First-principles data

Q: What does a learned potential, at 300 K with vibrations, on a structure that the potential relaxed and DFT didn't give for MgScAlO4 (space group R3m)?
A: The volume at room temperature from a machine-learned potential including vibrational effects is 10.77 Å³/atom.

Task: estimate the a learned potential, at 300 K with vibrations, on a structure that the potential relaxed and DFT didn't result for monoclinic potassium hexabromotellurate.
Answer: volume at room temperature from a machine-learned potential including vibrational effects 33.59 Å³/atom
Measurements on it find a volume of 33.61 Å³/atom (diffraction).

Task: estimate the a learned potential, at 300 K with vibrations, on a structure that the potential relaxed and DFT didn't result for wurtzite CdTe (space group P63mc).
Answer: volume at room temperature from a machine-learned potential including vibrational effects 34.03 Å³/atom
Measurements on CdTe (F-43m) find a volume of 34.01 Å³/atom (diffraction).

Task: estimate the a learned potential, at 300 K with vibrations, on a structure that the potential relaxed and DFT didn't result for V₄GaSnC₂ (space group P6̄m2).
Answer: volume at room temperature from a machine-learned potential including vibrational effects 12.69 Å³/atom

Q: What does a learned potential, at 300 K with vibrations, on a structure that the potential relaxed and DFT didn't give for GaAl₂N₃ (space group Cmc2₁)?
A: The volume at room temperature from a machine-learned potential including vibrational effects is 10.77 Å³/atom.

Q: What does a learned potential, at 300 K with vibrations, on a structure that the potential relaxed and DFT didn't give for Mo₂SbS₂ (space group P2₁/m)?
A: The volume at room temperature from a machine-learned potential including vibrational effects is 18.65 Å³/atom.
In the lab, it shows a volume of 18.68 Å³/atom (diffraction).

Q: What does a learned potential, at 300 K with vibrations, on a structure that the potential relaxed and DFT didn't give for Hf₄CN₃ (space group R3̄m)?
A: The volume at room temperature from a machine-learned potential including vibrational effects is 11.88 Å³/atom.

Task: estimate the a learned potential, at 300 K with vibrations, on a structure that the potential relaxed and DFT didn't result for TiRh₂Cu (space group P4/mmm).
Answer: volume at room temperature from a machine-learned potential including vibrational effects 13.50 Å³/atom

Task: estimate the a learned potential, at 300 K with vibrations, on a structure that the potential relaxed and DFT didn't result for cobalt(II) arsenate (space group P2₁/c).
Answer: volume at room temperature from a machine-learned potential including vibrational effects 11.17 Å³/atom

Q: What does a learned potential, at 300 K with vibrations, on a structure that the potential relaxed and DFT didn't give for HfTa₃C₄ (space group Pm3̄m)?
A: The volume at room temperature from a machine-learned potential including vibrational effects is 11.40 Å³/atom.

Task: estimate the a learned potential, at 300 K with vibrations, on a structure that the potential relaxed and DFT didn't result for BaAlSi5O2N7 (space group P1).
Answer: volume at room temperature from a machine-learned potential including vibrational effects 12.18 Å³/atom